Calculated properties

## Pd3Ag2Sn (P2/m)
OFR2 results
average volume per atom: 16.2 Å³ per atom

## Sr2P2O7 (C2/m)
AM05 results
average volume per atom: 14.7 Å³ per atom
observed: Sr2P2O7 (Pna21): volume 14.42 Å³/atom (diffraction)